Calculated properties

[SCAN] CsInTe2 (C2/c, monoclinic): formation energy = -0.87 eV/atom
[HSE06] InGaO3 II: formation energy = -1.79 eV/atom
[PBEsol] alpha-iron tetraphosphide: formation energy = -0.49 eV/atom
[r2SCAN+D3] dimercury difluoride (HgF) (I4/mmm, tetragonal): formation energy = -1.36 eV/atom; vs experiment: formation enthalpy -485.34 kJ/mol for Hg2F2 (298 K)
[PBEsol] monoclinic HfO2 (P21/c): formation energy = -3.56 eV/atom; vs experiment: formation enthalpy -1145 kJ/mol, or -3.955 eV/atom (298 K, Barin thermochemical tables)
[r2SCAN+rVV10] caesium triborate (CsB3O5) (P212121, orthorhombic): formation energy = -2.63 eV/atom
[rVV10] BaIrO3 (Pm-3m): formation energy = -1.73 eV/atom
[LDA] pyrite-type silicon diphosphide: formation energy = -0.22 eV/atom
[rVV10] Sr4V2O4(Se2O5)(SeO3)4 (Fdd2, orthorhombic): formation energy = -1.92 eV/atom
[PBEsol] claudetite (diarsenic trioxide) (P21/c, monoclinic): formation energy = -1.22 eV/atom; vs experiment: formation enthalpy -313 kcal/mol for As4O6, or -1.36 eV/atom (monoclinic, 298 K)
[PBEsol] Ga4SnS7 (Pc): formation energy = -0.66 eV/atom
[PBE+D3] 1:2 ordered perovskite barium magnesium tantalum oxide: formation energy = -3.10 eV/atom
[r²SCAN] chalcopyrite MgSiP2 (I-42d): formation energy = -0.53 eV/atom
[optB88-vdW] c-boron monophosphide: formation energy = -0.46 eV/atom; vs experiment: formation enthalpy -115 kJ/mol (give or take 0.024, from β-rhombohedral boron and white phosphorus, at 298 K, by fluorine combustion calorimetry)
[RPBE] C-type lanthanum(III) oxide: formation energy = -3.28 eV/atom; vs experiment: La2O3 (A-type, P-3m1): formation enthalpy -1793.7 kJ/mol, or -3.7181 eV/atom (298 K)
[optB86b-vdW] γ-trisilicon tetranitride: formation energy = -1.12 eV/atom; vs experiment: formation enthalpy -776 kJ/mol (powder, oxide melt drop solution calorimetry)
[vdW-DF-cx] UN (Fm-3m): formation energy = -1.45 eV/atom; vs experiment: formation enthalpy -290.5 kJ/mol (calorimetry)
[vdW-DF-cx] CsCl-type ScCu: formation energy = -0.29 eV/atom
[r2SCAN+D3] rock-salt lanthanum monosulphide (Fm-3m, cubic): formation energy = -2.48 eV/atom; vs experiment: formation enthalpy -456 kJ/mol (298 K)
[PBEsol] orthorhombic germanium(II) sulfide (Pnma, orthorhombic): formation energy = -0.30 eV/atom; vs experiment: formation enthalpy -69 kJ/mol (orthorhombic)
[revPBE+D3] Bi3O4Cl (C2/c, monoclinic): formation energy = -1.26 eV/atom
[PBE+D3] zinc-blende CdSe (F-43m): formation energy = -0.56 eV/atom; vs experiment: CdSe (P63mc): formation enthalpy -145.62 kJ/mol, or -0.7546 eV/atom
[optB86b-vdW] Ba2GaSe4 (P21/c, monoclinic): formation energy = -1.49 eV/atom
[r2SCAN+rVV10] skutterudite PrRu4P12: formation energy = -0.76 eV/atom
[BLYP] 6H-perovskite Ba3MgSb2O9: formation energy = -2.28 eV/atom
[rev-vdW-DF2] cubic Laves phase HoIr2: formation energy = -0.84 eV/atom
[LDA] double perovskite Ba2CoWO6: formation energy = -2.64 eV/atom
[PBE+D3] Y-124 (Y-124): formation energy = -1.70 eV/atom
[revPBE] Bi12TiO20 (I23, cubic): formation energy = -1.24 eV/atom
[rVV10] B2 ScPt: formation energy = -1.23 eV/atom; vs experiment: formation enthalpy -209.6 kJ/mol
[vdW-DF3-opt2] LaAgSb2 (P4/nmm): formation energy = -0.76 eV/atom
[r2SCAN+rVV10] NbCo3 (P63mc, hexagonal): formation energy = -0.04 eV/atom; vs experiment: NbCo3 (phase not stated): formation enthalpy -14.1 kcal/mol (298 K)